Calculated properties

A15 IrV₃ in Pm3̄n / BLYP / compressional wave velocity v_p: 5.94 km s⁻¹ / transverse sound velocity: 3.23 km s⁻¹ / T_Debye: 441 K; vs experiment: Debye temperature 445 K (calorimetric, specific heat)
MnGeP2 in I-42d / DFT (LDA) / magnetization M: 0.00 μB/atom
alpha-B₆O / HSE06+D3 / cell parameter a: 5.332 Å / c-axis length: 12.173 Å; vs experiment: a = 5.367, c = 12.325 Å
PbLi₂GeS₄ in I4̄2m / DFT-PBE / mean atomic volume: 21.4 Å³ per atom
KAg2PS4 in I-42m / BEEF-vdW / calculated lowest direct bandgap: 2.11 eV
Al₂MgO₄ spinel in Fd3̄m / LAK / compressional wave velocity v_p: 9.94 km s⁻¹ / transverse sound velocity: 5.60 km s⁻¹ / T_Debye: 863 K; vs experiment: longitudinal speed of sound 9.714 km/s (spinel, single crystal, 298 K, Hill average from single-crystal elastic constants, ultrasonic pulse), transverse speed of sound 5.65 km/s (spinel), Debye temperature 864 K (spinel, single crystal, 298 K, from elastic constants, natural, quenched, cation-disordered)
Ta₂MgBa₃O₉ in P3̄m1 / r2SCAN+D4 / mean atomic volume: 13.6 Å³ per atom; vs experiment: volume 13.65 Å³/atom (diffraction)
CoBaF₄ in Cmc2₁ / HSEsol (remark: in its own antiferromagnetic order) / magnetization M: 0.00 μB/atom
Bi₂I₄O₁₃ in P2₁2₁2₁ / optB88-vdW / formation enthalpy: -0.73 eV/atom
Pd3Pb in Pm-3m / BLYP / cell parameter a: 4.212 Å; vs experiment: a = 4.031 Å (296 K, powder XRD)
Sn₂P₂Se₆ in P2₁/c / vdW-DF-cx / mean atomic volume: 24.7 Å³ per atom; vs experiment: volume 25.23 Å³/atom (diffraction)
bcc W / HSE06+D3 / T_Debye: 416 K; vs experiment: Debye temperature 400 K (bcc)
Al₄W in Cm / DFT-PBE / formation enthalpy: -0.15 eV/atom
CoSb₃ skutterudite / HSEsol / cell parameter a: 8.923 Å; vs experiment: a = 9.118 Å (diffraction)
cubic BAs in F4̄3m / vdW-DF-cx / mean atomic volume: 13.7 Å³ per atom; vs experiment: volume 13.63 Å³/atom (diffraction)
cubic CrN / rev-vdW-DF2 (remark: the same as without the splitting, since it is a metal in rev-vdW-DF2) / highest Γ phonon frequency (with NAC): 544 cm^-1